orthorhombic AlYSi in Cmcm by r2SCAN -> density 3.625 g/cc, mean nearest-neighbour (NN) spacing 2.572 Å, cell length a 4.183 Å, cell parameter along the b axis 11.08 Å, lattice parameter c 5.694 Å, average distance from the Si site to its 2 nearest neighbors 2.430 Å [measured: a = 3.995, b = 10.298, c = 5.708 Å (diffraction, on the paper's own axes)]